{"compound": "WTaNb2C4", "space_group": "#123", "system": "on the lattice of HfTaNb2C4", "method": "GGA-PBE", "remark": "doubtful", "density of states within about 0.2 eV of the Fermi level [states/eV per atom]": 0.398}
{"compound": "rock-salt TaC", "system": "+0.8% biaxial strain in the (001) plane", "experiment": "unstrained TaC (Fm-3m): plasma energy 7.9 eV (fit to optical phase data)", "method": "r²SCAN", "density of states within about 0.2 eV of the Fermi level [states/eV per atom]": 0.308, "mean Fermi velocity [10⁵ m/s]": 9.883, "Drude plasma energy (mean over directions) [eV]": 8.362, "Drude plasma energy (in the basal plane) [eV]": 8.350, "Drude plasma energy (along c) [eV]": 8.385, "resistivity times mean free path, ρλ (mean over directions) [10⁻¹⁶ Ω m²]": 7.064}
{"compound": "chalcopyrite AgAlTe2", "method": "PET-OMAD-S (machine-learned potential)", "elastic constant C44 [GPa]": 22.29, "Poisson's ratio (Hill average)": 0.346, "longitudinal speed of sound in a polycrystal [km/s]": 3.582, "transverse speed of sound in a polycrystal [km/s]": 1.739, "elastic Debye temperature [K]": 187.2}
{"compound": "hexagonal diamond Sn", "method": "GGA-PBE", "remark": "doubtful", "density of states within about 0.2 eV of the Fermi level [states/eV per atom]": 0.051}
{"compound": "B1 TiC", "system": "-0.8% biaxial strain in the (110) plane", "method": "rVV10", "theoretical band gap [eV]": 0.00}
{"compound": "Hf2CuAl", "space_group": "#123", "method": "r²SCAN", "resistivity times mean free path, ρλ (in the basal plane) [10⁻¹⁶ Ω m²]": 10.45, "Poisson's ratio (Hill average)": 0.320, "longitudinal speed of sound in a polycrystal [km/s]": 4.269, "transverse speed of sound in a polycrystal [km/s]": 2.199, "elastic Debye temperature [K]": 282.4}
{"compound": "BeZnS2", "space_group": "P3m1", "method": "GGA-PBEsol", "bulk modulus [GPa]": 86}
{"compound": "GaBP2", "space_group": "#160", "system": "+3.6% shear strain between [0001] and [1-100]", "method": "GGA-PBEsol", "bulk modulus [GPa]": 111}